DFT results

r2SCAN run on tetragonal Bi₂AsN (P4/mmm, #123) finished: V/N = 22.2 A^3/atom
PET-OMAD-S (machine-learned potential) run on cubic NbNiCuAl (F4̄3m, #216) (remark: without LO-TO splitting) finished: maximum zone-center phonon frequency (no LO-TO splitting) = 279 cm-1
rSCAN run on orthorhombic Sc₃B₄ (Immm, #71) finished: electronic DOS in a window of about ±0.2 eV centered on the Fermi energy = 0.526 states/eV per atom
r2SCAN+rVV10 run on orthorhombic TiGe (Cmcm, #63) finished: electronic DOS in a window of about ±0.4 eV centered on the Fermi energy = 0.469 states/eV per atom
vdW-DF2 run on monoclinic InGa₂BAsP₃ (Cm, #8) finished: hole eff. mass (directional harmonic avg.) = 0.177 m0
HSE06 run on Ta10CoCu (C2/m) finished: calculated bandgap energy = 0.00 eV
HSE06 run on trigonal NaLiV₂S₄ (P3̄m1, #164), in the NaLiTa₂S₄ lattice (remark: without LO-TO splitting) finished: maximum zone-center phonon frequency (no LO-TO splitting) = 442 cm-1
r2SCAN run on cubic Na₂TiTeO₆ (Fm3̄m, #225) (remark: doubtful) finished: hole eff. mass (directional harmonic avg.) = 1.357 m0
HSE12s+SOC run on Pb3Sn2S5 (Immm) (remark: doubtful: the gap is so narrow that the bands may be crossed or inverted) finished: calculated Eg^dir = 0.015 eV
HSE06 run on LiHS (Ama2) finished: lowest ω_opt(Γ) (< 0 if imaginary) = 133.8 cm-1
GLLB-SC run on tetragonal Sr₂Ca₂As₂S (I4/mmm, #139) finished: electron effective mass m* = 0.19 m0
r2SCAN run on Cs2KYCl6 (Fm-3m) finished: V/N = 35.0 A^3/atom
r2SCAN+D3(BJ)-ATM run on ZnTa2N4 (Fd-3m) finished: electron effective mass m* = 0.22 m0
HSE06+D3(BJ) run on monoclinic InSbS₃ (C2/m, #12), (100) plane strained biaxially by +0.5% finished: calculated Eg^dir = 1.862 eV, E_strained − E_unstrained = 0.436 meV/atom, average in-plane stress (tensile positive) = 0.597 GPa
optB86b-vdW run on Sb2S2Se (R-3m), -2.25% biaxial strain in the (0001) plane, other dimensions held finished: average in-plane stress (tensile positive) = -2.966 GPa
LDA run on Cs2HOCl (P21/m) finished: electron effective mass m* = 0.39 m0
PBEsol run on triclinic YScHf₂Ag₂ (P1̄, #2) finished: E_form = -0.14 eV/atom
r2SCAN+D4 run on Mg2Zn2S3Se (Pm) finished: relative permittivity εr (electronic contribution, averaged over directions) = 4.699, long-wavelength index of refraction (isotropic average) = 2.168
MACE-MPA-0 (machine-learned potential) run on MAX-phase Nb₂GaC, (0001) plane strained biaxially by -1.5% finished: V/N = 14.6 A^3/atom
r2SCAN run on rhombohedral NaSbSe₂ (R3̄m, #166), (112̄0) plane strained biaxially by +1.5% finished: V/N = 26.4 A^3/atom
rev-vdW-DF2 run on 2H-MoTe2 (P63/mmc), +2.25% uniaxial strain along [1-100], other dimensions held finished: mean nearest-neighbor separation = 2.742 Å, minimum first-shell coordination distance d_min of Te = 2.742 Å, d_max from Te to its first coordination shell = 2.756 Å
HSE12s run on Sn2Pt2S4TeSe3 (Cm) finished: calculated bandgap energy = 1.13 eV
LDA run on cubic Cr₂Co (Fd3̄m, #227), (111) plane strained biaxially by -0.5% finished: V/N = 10.7 A^3/atom
OFR2 run on monoclinic Pd₃AgAuSn (Pm, #6) finished: electronic DOS in a window of about ±0.4 eV centered on the Fermi energy = 0.309 states/eV per atom
r2SCAN run on trigonal ordered AlP₀.₅As₀.₅ (P3m1, #156) finished: lowest ω_opt(Γ) (< 0 if imaginary) = 94.39 cm-1, Tr(κL)/3 at 300 K = 61.14 W m-1 K-1, κ_lat ⊥ c at 300 K = 68.03 W m-1 K-1, lattice contribution to the c-axis thermal conductivity at 300 K = 47.38 W m-1 K-1, directionally averaged lattice thermal conductivity at 300 K without isotope scattering = 61.14 W m-1 K-1
LDA run on cubic ordered Ga₀.₇₅Al₀.₂₅N (P4̄3m, #215), (001) plane strained biaxially by +0.8% finished: calculated bandgap energy = 2.37 eV; vs experiment: Ga0.75Al0.25N (alloy, amorphous): optical gap 4.1 eV (film, from transmission cutoff near 300 nm, UV-visible transmission)
OFR2 run on tetragonal SrMgCd₅ (I4̄m2, #119) finished: electronic DOS in a window of about ±0.2 eV centered on the Fermi energy = 0.321 states/eV per atom
PBEsol run on tetragonal AuBO₂ (I4̄2d, #122) finished: E_form = -1.09 eV/atom
MACE-MPA-0 (machine-learned potential) run on tetragonal Ti₄CoSi (I422, #97) (remark: without LO-TO splitting) finished: maximum zone-center phonon frequency (no LO-TO splitting) = 342 cm-1
r2SCAN+D3(BJ)-ATM run on Ba (Im-3m), -1.5% biaxial strain in the (001) plane finished: V/N = 62.3 A^3/atom; vs experiment: unstrained Ba (Im-3m): volume 63.44 Å³/atom (300 K, diffraction)
rVV10 run on solid hydrogen peroxide (HO), pressure: 6 GPa (remark: without LO-TO splitting) finished: maximum zone-center phonon frequency (no LO-TO splitting) = 3108 cm-1
HSE06 run on tetragonal Zr₄RuPd (P4/mmm, #123) finished: electronic DOS in a window of about ±0.2 eV centered on the Fermi energy = 0.642 states/eV per atom